crystal  symmetry  case  experimental value  functional  remark  result
MnP-type PdGe  Pnma, #62  compare: elements  volume 15.75 Å³/atom (diffraction)  LDA  -  volume in LDA 15.43 Å³ per atom; formation energy in LDA -0.518 eV per atom
Hf4C3O  Cmmm  (010) surface  -  r2SCAN  -  surface energy 1.81 J/m²
GeI2Cl  C2/m  (001) surface  -  r2SCAN+rVV10  -  surface energy 0.09 J/m²
MnFe2Ga3 (131) surface  Cmmm, #65  -  -  r2SCAN  -  adsorption energy of H by r2SCAN -0.29 eV; adsorption energy of O by r2SCAN -0.29 eV; adsorption energy of H less that of O by r2SCAN 0.00 eV
GaAl3N4  Pm  -  Al0.75Ga0.25N (alloy, wurtzite, P63mc): band gap 5.25 eV (film, 300 K, deep-UV photoluminescence)  DD-RSH-CAM with spin-orbit coupling  -  computed band gap 5.71 eV
La3GaOS5  Pnma  -  band gap 2.3 eV (diffuse reflectance)  HSEsol  -  computed least direct gap 1.85 eV; computed band gap with spin-orbit coupling 1.84 eV; density 5.20 g/cm³; energy above competing phases -12 meV/atom
B1 MnO  -  -  volume 10.96 Å³/atom (diffraction)  r2SCAN  -  volume 10.8 Å³ per atom
KCd2Ge2  I4/mmm, #139  -  -  r2SCAN  -  density 5.59 g/cm³; energy above competing phases 9 meV/atom; cohesive energy 2.29 eV/atom; states at Fermi level 0.24 per eV per atom
PtGeSb  P2/m, #10  -  -  r2SCAN  -  bulk modulus 115 GPa
HfPdCu2  Pmmn, #59  -  -  r2SCAN  -  volume 14.6 Å³ per atom
Mn3N  P6322, #182  -  -  r2SCAN  -  volume 11.9 Å³ per atom
chalcopyrite ZnSnAs2  I-42d, #122  -  -  r2SCAN+rVV10  -  bulk modulus 65 GPa
SbTe2F6  P-1, #2  -  -  r2SCAN+rVV10  -  shear modulus 7 GPa; Young's modulus 18 GPa
Mg2Ni3P (20-25) surface  R-3m, #166  NM calculation  -  r2SCAN+rVV10  -  work function 3.95 eV
MgRhIn4  I4/mcm, #140  -  -  r2SCAN  -  volume 21.6 Å³ per atom
Ag2CdGeTe2Se2  C2, #5  -  -  r2SCAN  -  volume 29.2 Å³ per atom
beta-As2Te3  -  -  As2Te3 (C2/m): volume 28.45 Å³/atom (diffraction)  HSE06+D3  -  volume 25.9 Å³ per atom
ScMgAl2  P4/mmm, #123  H in an interstitial position (H_i)  -  r2SCAN  -  binding energy of one added H atom -0.10 eV; volume that one added H atom takes up 1.5 Å³; change of the cell's net moment with one H atom added 0.00 μB
Sc5Sb2Se  Pnma, #62  -  -  r2SCAN+rVV10  metallic, and in good metals electrons carry most of the heat  Debye mean of the sound speeds 3.25 km/s; highest sound speed in any direction 5.60 km/s; lowest sound speed in any direction 2.37 km/s; acoustic impedance of a polycrystal 27.6 MRayl; least lattice thermal conductivity at 300 K by Cahill's model 0.73 W/(m K)
Sc2Tc3Si4  P21/c, #14  B in an interstitial position (B_i)  -  r2SCAN  -  binding energy of one added B atom -0.66 eV; volume that one added B atom takes up 7.2 Å³; change of the cell's net moment with one B atom added 0.00 μB
WIr11  P-3m1, #164  NM calculation  -  r2SCAN  -  density 22.23 g/cm³; cohesive energy 7.29 eV/atom; states at Fermi level 0.772 per eV per atom
SrHfGeO5  C2/c, #15  -  -  r2SCAN  -  bulk modulus 112 GPa
RbBiO2  C2/c  (110) surface  -  r2SCAN  -  surface energy 0.26 J/m²
Li4MnW3O12  P1, #1  -  -  r2SCAN+U  -  computed band gap 1.91 eV